tetragonal MgIrSn4 in No. 125 | r2SCAN | volume: 21.9 Å³/atom
Sr3Au2Te2 in R-3m | PBE | magnetic moment: 0.00 μB/atom
PbCl2-type CaCl2 | r2SCAN | electronic permittivity: 3.24
cubic LiPtSn in No. 216 | r2SCAN | volume: 19.5 Å³/atom
1T-TaS2 in No. 164 | r2SCAN | share of sunlight that a flat surface absorbs: 56 % | transmittance of daylight through a film 200 nm thick: 0.0 %
orthorhombic KSeCN in No. 57 | r2SCAN+rVV10 | formation energy: -0.42 eV/atom
HfMo2O8 in P-3m1 | r2SCAN | static dielectric constant: 9.9
CaPbTi2O6 in Pm | r2SCAN+rVV10 | computed least direct gap: 2.14 eV
wurtzite MgTe | HSE06 | computed least direct gap: 3.37 eV | computed band gap with spin-orbit coupling: 3.09 eV [measured: band gap = 3.49 eV (β, wurtzite, direct)]
tetragonal LiSbS2 in No. 123 | HSE06 | density: 4.07 g/cm³
hexagonal TaBeB in No. 194 | r2SCAN | magnetic moment: 0.00 μB/atom
LiGeSbTe3 in P3m1 | r2SCAN+rVV10 (remark: without LO-TO splitting) | highest zone-center phonon: 227 cm-1
monoclinic BiSbI2 in No. 12, temperature: 600, bands: hse06, doping: 20 | Boltzmann transport at a constant relaxation time (r2SCAN's bands fitted to HSE06's, with spin-orbit coupling) | Seebeck coefficient with 10²⁰ electrons per cm³ at 600 K from the bands alone: -120 μV/K | conductivity mass with 10²⁰ electrons per cm³ at 600 K: 0.47 mₑ | complexity factor with 10²⁰ electrons per cm³ at 600 K: 1.1 | peak power factor with electrons at 600 K for 10 fs: 9.7 μW/(cm K²) | peak power factor with electrons at 600 K for 10 fs along the best axis: 24.3 μW/(cm K²) | ratio of the best axis's peak power factor with electrons at 600 K to the worst axis's at that doping: 309.4
orthorhombic RbY2AuTe4 in No. 63 | r2SCAN | volume: 33.2 Å³/atom
orthorhombic ZnAs in No. 61 | r2SCANh | computed band gap: 1.05 eV [measured: band gap = 0.9 eV (diffuse reflectance)]
monoclinic Rb3Na5Ti4O12 in No. 8 | HSE06 | computed band gap: 5.35 eV